orthorhombic Al4Ag3CuCo2 (Amm2) | EAM (force field) | shear modulus (VRH average): 38.91 GPa | Young's modulus (Voigt–Reuss–Hill average): 105.3 GPa | maximum zone-centre vibrational frequency of the computational cell: 287.3 cm⁻¹ | ν (Hill average): 0.353 | polycrystalline longitudinal sound velocity: 5.058 km/s | transverse wave speed cT in a polycrystalline solid: 2.414 km/s
trigonal Ti3HfC2 (P-3m1), Mn(Hf), dopant: Mn, 16.7% | PBEsol+DMFT | largest screened d-shell local moment in the paramagnetic phase: 1.338 μ_B | maximum instantaneous local moment of a d shell: 2.356 μ_B
tetragonal NiPtFe2 (I4/mmm) | r²SCAN+rVV10 | average DOS within approximately ±0.4 eV of the Fermi level: 0.592 states/eV per atom | near-EF spin polarization: -57.99 % | largest local magnetic moment (spin contribution): 3.130 μ_B
rhombohedral V2MgO4 (R3m) | r²SCAN+rVV10 | average DOS within approximately ±0.4 eV of the Fermi level: 0.332 states/eV per atom | near-EF spin polarization: 99.97 % | largest local magnetic moment (spin contribution): 1.631 μ_B; vs expt.: V2MgO4 (tetragonally distorted spinel, I-4m2): ordered moment = 0.47 μB (for V, neutron diffraction)
monoclinic Al2GaInN4 (C2/m), neutral Ga(In), supercell of 32 atoms | GW (G0W0@HSE06) | theoretical widest band gap in the vicinity of the Fermi level: 3.623 eV | theoretical HOMO-LUMO energy gap ΔEHL: 3.623 eV
orthorhombic BiPd7As2 (Fmmm) | DFT-PBEsol | average DOS within approximately ±0.4 eV of the Fermi level: 0.506 states/eV per atom
tetragonal Ni5FeP (P4/mmm), Co(Fe), 1-in-4 replacement | DFT-PBEsol | average DOS within approximately ±0.4 eV of the Fermi level: 0.726 states/eV per atom | near-EF spin polarization: -36.74 % | total spin moment ms of the cell: 17.21 μ_B | largest local magnetic moment (spin contribution): 3.062 μ_B
rhombohedral AlGa2Ca4 (R-3m) | DFT-HSE06 | theoretical bandgap energy: 0.00 eV